Computed values

Calculations on the (0001) Mg3Ni4Al2 surface (P-3m1, no. 164) with DFT (r2SCAN) yield an electron work function of 3.3 eV.
With DFT (r2SCAN), we obtain for neodymium hafnate pyrochlore a ΔEf of -3.8 eV atom⁻¹.
With DFT (r2SCAN), we obtain for YZr3N4 (Pm-3m, no. 221) a relative spread of the superconducting gap over the Fermi surface (r2SCAN, with any SOC correction) of 52 %, a r2SCAN London penetration depth λL in the clean limit, including any SOC correction of 35 nm, a ξ_clean (r²SCAN, incl. spin-orbit coupling correction, if any) of 89 nm, a λ⟨ω²⟩ (r2SCAN, with any SOC correction) of 1026 meV² and an ωln of 30.3 meV.
Calculations on the (10-13) Hf2InN surface (P63/mmc, no. 194) with DFT (r2SCAN) yield an electron work function of 4.0 eV.
Calculations on 2H-indium monoselenide (P63/mmc, no. 194) with AMSET without the carriers' screening of phonons (r²SCAN's bands fitted to HSE06's, with spin-orbit coupling) yield a fraction of electron scattering due to polar phonons in the pure crystal at 600 K of 95 %, an AMSET n-type PF_best/PF_worst at 600 K and the optimal doping for the best axis of 1.3, a (S²σ)_max along the best-performing axis (n-type, T = 600 K, AMSET) of 6.4 μW/(cm K²), an electrical conductivity σ calculated with AMSET for 10¹⁹ cm⁻³ electron doping at 600 K of 251 S/cm and an AMSET-calculated mobility at 600 K for an electron concentration of 10¹⁹ cm⁻³ of 157 cm²/(V s).
Measurements on SrV2O6 (Pnma) find a volume of 12.49 Å³/atom (diffraction). With r²SCAN+U, we obtain for SrV2O6 (C2/c) a volume per atom of 18 A^3/atom.
With hybrid DFT (HSE06), we obtain for TbAg3Te3 (R-3, no. 148) (remark: 4f levels left out) a theoretical smallest direct band-gap energy Eg,dir of 1.74 eV.
With DFT (PBEsol), we obtain for Sc2Ru12P7 (P-6, no. 174) an ωln of 23.1 meV, an intrinsic London penetration depth of 121 nm, a clean-limit coherence length of 222 nm and a λep⟨(ħω)²⟩ of 367 meV².